Calculated properties

Crystal	Space group	Case	Theory	Remark	Result	experiment
FeIn2S4	I-4, tetragonal	-	GGA-PBEsol	-	density of states N(E) averaged over approximately E_F ± 0.2 eV 0.524 states/eV per atom; spin polarisation near the Fermi level -99.99 %; maximum spin magnetic moment on a single atom 3.174 μB	-
ZrAu3	Pmmn, orthorhombic	-	HSE06	-	density of states N(E) averaged over approximately E_F ± 0.2 eV 0.389 states/eV per atom	-
S	Pm-3m, cubic	at 1.5 GPa	r²SCAN	-	average volume per atom 16.7 Å³/atom	S (Fddd) at ambient pressure: volume 25.52 Å³/atom (diffraction)
LaRuRhPt3	Imma, orthorhombic	-	SevenNet-l3i5 (machine-learned potential)	without LO-TO splitting	highest phonon wavenumber at q = 0 (without LO–TO splitting) 249 cm-1	-